First-principles data

ScVO4 (Cmcm) | r²SCAN+rVV10 | formation energy: -3.2 eV/atom
Ge3 Mn1 Mo1 Nb1 Zr3 (Immm) | r²SCAN | bulk modulus: 143 GPa
Re3 W1 Zr2 (R-3), (20-25) slab | r²SCAN | surface energy: 3.1 J/m2
In1 Li1 Mg1 Te3 (C222_1) | HSE06+D3 | theoretical least direct gap: 2.59 eV | theoretical band gap with spin-orbit coupling: 2.28 eV | density: 4.69 g/cm³ | energy above competing phases: 26 meV/atom
Ga1 Ge2 Ir2 (P-4c2) | r²SCAN | volume: 16 Å³/atom
As1 B7 K4 Nb4 O24 (P1) | HSE | theoretical least direct gap: 4.50 eV | theoretical band gap with spin-orbit coupling: 4.44 eV
Be3 Cd1 S5 Zn1 (P2_1) | r²SCAN+rVV10 | volume: 17 Å³/atom
O2 Te1 (I4_1/a) | r²SCAN+rVV10 | bulk modulus: 43 GPa; vs lab value: O2 Te1 (P43212): bulk modulus 48.7 GPa (single crystal, resonant ultrasound down to 10 K)
Be1 Cl6 Pd1 (P1), (010) slab | r²SCAN | surface energy: 0.1 J/m2
Hf3 O8 Si1 (I-42m) | r²SCAN | volume: 11 Å³/atom
Se3 Tl2 (R-3m) | r²SCAN+rVV10 | bulk modulus: 46 GPa
Nb1 P8 Ta6 V1 (Pmm2) | GGA-PBEsol | volume: 15 Å³/atom
Br2 Cl2 Mg1 Rb2 (I4/mmm) | r²SCAN | net magnetic moment: 0.0 μB/atom
CsZn2AlTe4 (Ima2) | HSEsol | formation energy: -0.7 eV/atom
RbSc2Hf5N8 (P-3m1) | r²SCAN | bulk modulus: 189 GPa
Fe1 Ni3 (I4/mmm) | r²SCAN | density: 8.88 g/cm³ | energy above competing phases: 33 meV/atom | cohesive energy: 4.75 eV/atom | states at Fermi level: 0.98 per eV per atom